First-principles data

ordered Hf0.25Zr0.25Ti0.5N in Cmme, #67 | DFT-PBE | heat of formation -1.67 eV/atom
ordered MoS0.25Te1.75 in P3m1, #156 | MS2 | calculated electronic band gap 0.00 eV
CsFeS2 in Immm, #71, +0.5% uniaxial strain along [010] | DFT-PBEsol | maximum local spin moment 3.091 Bohr magnetons
δ-WN in P-6m2, #187 | PBEsol+SOC | DOS within ~0.2 eV of EF 0.543 states/eV per atom | Fermi velocity averaged over the Fermi surface 6.457 10⁵ m/s
SiGe in Cm | GFN1-xTB (tight binding) | average volume per atom 23.1 Å3/atom
ordered In0.75Ga0.25Se0.75S0.25 in P3m1, #156, +2.4% biaxial strain in the (0001) plane, other dimensions held | vdW-DF-cx | strain energy per atom 8.776 meV per atom | mean biaxial stress (tension positive) 1.963 GPa
ordered In0.75Ga0.25Te0.5Se0.5 in F222, #22, +1.5% biaxial strain in the (100) plane, other dimensions held | DFT-PBE | average nearest-neighbor distance ⟨dNN⟩ 2.916 Å | shortest Te nearest-neighbour distance 2.844 Å | longest Te bond length in the first coordination shell 2.844 Å
BiOBr in Pnma, #62, +2.25% biaxial strain in the (001) plane, other dimensions held | r2SCAN+D4 | average ε∞ 5.531 | n∞ (orientational average) 2.352 [lab value: BiOBr (layered BiOBr, P4/nmm): refractive index = 2.2 (nanostructure, at 1550 nm, in the basal plane, spectral ellipsometry)]
Pb2SnTiO6 in P4/mmm, #123 | HSEsol | calculated electronic band gap 2.98 eV
TaW3Si8 in I4/mmm, #139, +2% uniaxial strain along [001] | DFT-PBE | average volume per atom 14.1 Å3/atom
ordered PbZr0.5Ti0.5O3 in Pmm2, #25, +3% shear strain between [001] and [100] | DFT-PBE | calculated Eg^dir 2.513 eV
TaNb2N3 in R32, #155, -1% biaxial strain in the (0001) plane | DFT-PBEsol | average volume per atom 10.5 Å3/atom
WP in I41md, #109, +3% uniaxial strain along [100] | DFT-PBEsol | DOS within ~0.2 eV of EF 0.523 states/eV per atom | Fermi velocity averaged over the Fermi surface 4.889 10⁵ m/s | strain energy per atom 11.14 meV per atom | applied uniaxial stress (σ > 0 for tension) 8.344 GPa
Ir4CoCu4Al7 in Cmm2, #35, -2.25% biaxial strain in the (100) plane | MACE-MPA-0 (machine-learned potential) | average volume per atom 13.1 Å3/atom
InGa5As6 in P3m1, #156 | DFT-PBEsol | elastic stiffness coefficient c44 30.66 GPa | Poisson's ratio (Voigt–Reuss–Hill average) 0.257 | empirical-model Hv 5.635 GPa | vL (polycrystal) 4.613 km/s | transverse elastic wave velocity in the polycrystal 2.638 km/s | Debye temperature from elastic constants 304.4 K
α-NiS, +1% uniaxial strain along [1-100] | DFT-PBE | DOS within ~0.2 eV of EF 0.624 states/eV per atom
B4 ZnO, -0.75% uniaxial strain along [11-20] | HSE06@PBE | calculated electronic band gap 2.57 eV [lab value: unstrained ZnO (wurtzite, P63mc): band gap = 3.4 eV (300 K)]
3R-MoS2, +2.25% biaxial strain in the (0001) plane, other dimensions held | GFN1-xTB (tight binding) (remark: doubtful: it relaxed to a cell whose proportions differ from the given one's by over 8%; without LO-TO splitting) | highest Γ-point phonon frequency 388 cm^-1 [lab value: unstrained MoS2 (P63/mmc): highest zone-centre phonon = 470 cm⁻¹ (300 K, infrared reflectivity)]
21R-SiC in R3m, -0.75% uniaxial strain along [0001] | EDIP (force field) | average volume per atom 10.3 Å3/atom [lab value: unstrained SiC (P3m1): volume = 10.35 Å³/atom (diffraction)]
Hf2FePt3 in R-3m, #166 | MACE-MPA-0 (machine-learned potential) | lowest zone-centre optic mode frequency (negative when imaginary) -43.40 cm^-1
Sr in C2/m, #12 | DFT-PBEsol | shortest Sr–X distance (X any atom) 4.187 Å
AlB4N3As2 in Cm, #8 | rev-vdW-DF2 | hole effective mass mh* harmonically averaged over directions 0.446 mₑ
NaCl-type AgCl, -1% biaxial strain in the (001) plane | r2SCAN+D3(BJ) | calculated electronic band gap 1.35 eV [lab value: unstrained AgCl (Fm-3m): band gap = 3.28 eV]
ordered Ba0.5Ca0.5HfO3 in Amm2, #38 | DFT-PBEsol (remark: doubtful) | hole effective mass mh* harmonically averaged over directions 1.774 mₑ